Within r2SCAN, triclinic Ce$_{5}$Ru$_{3}$Al$_{2}$ in P1, no. 1 is found to have a density of 7.56 g/cm^3 and a cohesive energy (E$_{coh}$) of 5.09 eV/atom.
Within RPBE, the (0001) face of hexagonal Co$_{3}$Ni in P6$_{3}$/mmc, no. 194 (remark: on (0001), O next to Co, H to Co and Ni) is found to have a RPBE energy barrier for dissociative chemisorption of H$_{2}$O(g) of 0.89 eV, a H$_{2}$O dissociation TS energy (RPBE) of 0.89 eV and an E$_{ads}$(dissociated H$_{2}$O, adjacent fragments, RPBE) of -0.19 eV.
The (111) face of cubic TaRu$_{3}$ in Pm-3m, no. 221 was studied in r2SCAN, where its electron work function equals 4.72 eV.
Within PBEsol, Ti2Ag in I4/mmm is found to have a modulus of elasticity in shear of 46 GPa and a Young's modulus of 124 GPa.
GaSiO3 in P-31m was studied in PBEsol, where its formation energy equals -2.35 eV/atom.
Within r²SCAN+U, tetragonal ordered CrZr$_{0.125}$Ti$_{0.875}$F$_{6}$ in I4/mmm, no. 139 is found to have a magnetic moment per atom of 0.00 μ_B/atom.
O$_{\mathrm{i}}$ in orthorhombic LaNi$_{5}$Ge$_{3}$ in Cmcm, no. 63 was studied in PBEsol, where its binding energy of a single interstitial O atom equals 2.15 eV, its ΔV on adding one O atom equals 8.6 Å3 and its net cell magnetic moment change ΔM for one added O atom equals 0.00 Bohr magnetons.
Within r2SCAN, Ti4SiC2 in P63/mmc is found to have a density of 4.44 g/cm^3, a decomposition energy (negative if stable) of 130 meV atom⁻¹, a cohesive energy (E$_{coh}$) of 6.31 eV/atom and a density of states at the Fermi energy of 0.48 per eV per atom.
Within HSE06, tetragonal TiSnO$_{4}$ in I4$_{1}$md, no. 109 is found to have a theoretical minimum direct energy gap of 3.44 eV and a theoretical band gap including spin-orbit coupling of 3.44 eV.
rhombohedral LaBiO$_{3}$ in R3c, no. 161 was studied in r2SCAN, where its density equals 7.68 g/cm^3, its decomposition energy (negative if stable) equals 83 meV atom⁻¹ and its cohesive energy (E$_{coh}$) equals 5.40 eV/atom.
orthorhombic Ca$_{2}$FeO$_{4}$ in Cmce, no. 64 was studied in r²SCAN+U, where its volume per atom equals 11.9 Å^3/atom.
trigonal Lu$_{3}$SbSe$_{2}$ in P-3m1, no. 164 was studied in r²SCAN+rVV10, where its volume per atom equals 23.6 Å^3/atom.
monoclinic ordered ZnGe$_{0.5}$Si$_{0.5}$N$_{2}$ in P2$_{1}$, no. 4 was studied in r2SCAN, where its modulus of elasticity in shear equals 114 GPa and its Young's modulus equals 288 GPa.
cubic ordered Hg$_{0.25}$Zn$_{0.75}$Se in P-43m, no. 215 was studied in r²SCAN+rVV10, where its formation energy equals -0.66 eV/atom.
Within r2SCAN, monoclinic Hf$_{5}$ZrN$_{6}$ in C2/m, no. 12 is found to have a bulk modulus of 278 GPa.
Within r2SCAN, the (0001) face of hexagonal Ca$_{2}$Co$_{2}$Br in P6$_{3}$/mmc, no. 194 is found to have an electron work function of 3.81 eV.
Within r2SCAN, monoclinic Eu$_{3}$(BO$_{3}$)$_{2}$ in C2/c, no. 15 is found to have a magnetic moment per atom of 1.91 μ_B/atom.
Within HSE06, tetragonal Zn$_{2}$SiSe$_{4}$ in I-42m, no. 121 is found to have a theoretical minimum direct energy gap of 3.21 eV, a density of 4.63 g/cm^3 and a decomposition energy (negative if stable) of 22 meV atom⁻¹.
He$_{\mathrm{i}}$ in monoclinic NiRu$_{3}$As$_{6}$P$_{2}$ in P2/m, no. 10 was studied in r2SCAN, where its net cell magnetic moment change ΔM for one added He atom equals 0.00 Bohr magnetons.
Within r2SCAN, the (201) face of cubic V$_{6}$CoNi in Pm-3, no. 200 (nonmagnetic calculation) is found to have a surface energy σ of 3.14 J m-2.
monoclinic BiSbTe$_{3}$ in P2/m, no. 10 was studied in HSE06, where its theoretical minimum direct energy gap equals 0.64 eV and its theoretical band gap including spin-orbit coupling equals 0.14 eV.
Within r2SCAN, the (111) face of cubic ScTaOs$_{2}$ in Fm-3m, no. 225 is found to have a surface energy σ of 3.15 J m-2.
cubic Mo$_{24}$AgSi$_{7}$ in Im-3, no. 204 was studied in r2SCAN, where its density equals 9.20 g/cm^3, its decomposition energy (negative if stable) equals 43 meV atom⁻¹, its cohesive energy (E$_{coh}$) equals 5.58 eV/atom and its density of states at the Fermi energy equals 0.47 per eV per atom.
The (100) face of orthorhombic ZnHfN$_{2}$ in Pna2$_{1}$, no. 33 was studied in r²SCAN+rVV10, where its surface energy σ equals 1.99 J m-2.
Within HSE06, wolframite-type ScTaO$_{4}$ is found to have a theoretical minimum direct energy gap of 5.86 eV.
Within r²SCAN, against HSE06's band edges, Ge$_{\mathrm{P}}$ in zinc blende AlP is found to have a donor level below the CBM of 1.88 eV, an energy of the defect's acceptor level (E$_{VBM}$ = 0) of 1.09 eV and an energy separation between the deepest defect level and the nearest band edge of 1.09 eV.
Within r2SCAN, D022 VPt3 in I4/mmm is found to have a volume per atom of 14.8 Å^3/atom. In experiments on VPt3 (I4/mmm), the volume is 14.58 Å³/atom (diffraction).
alpha-N$_{2}$O$_{4}$ was studied in HSE06, where its theoretical minimum direct energy gap equals 4.41 eV.
The (121) surface of TbAl4 in Imma was studied in r2SCAN, where its E$_{ad}$ of O using r²SCAN equals -2.082 eV.
cubic Cs$_{2}$NaAsBr$_{6}$ in Fm-3m, no. 225 was studied in r²SCAN+rVV10, where its theoretical minimum direct energy gap equals 2.95 eV.
Within r²SCAN+rVV10, against HSE06's band edges, As$_{\mathrm{S}}$ in triclinic ordered Sb$_{2}$Se$_{2.25}$S$_{0.75}$ in P-1, no. 2 is found to have a donor level below the CBM of 0.85 eV, an energy of the defect's acceptor level (E$_{VBM}$ = 0) of 0.64 eV, an energy separation between the deepest defect level and the nearest band edge of 0.64 eV, a photon energy ħω_max at the maximum of the defect emission band of 0.61 eV and a classical energy barrier to non-radiative capture at the defect of 0.20 eV.
Within r²SCAN+rVV10, against HSE06's band edges, H$_{\mathrm{i}}$ in zinc blende InAs in F-43m, no. 216 is found to have a formation energy of H_i⁺ at the VBM of 1.21 eV.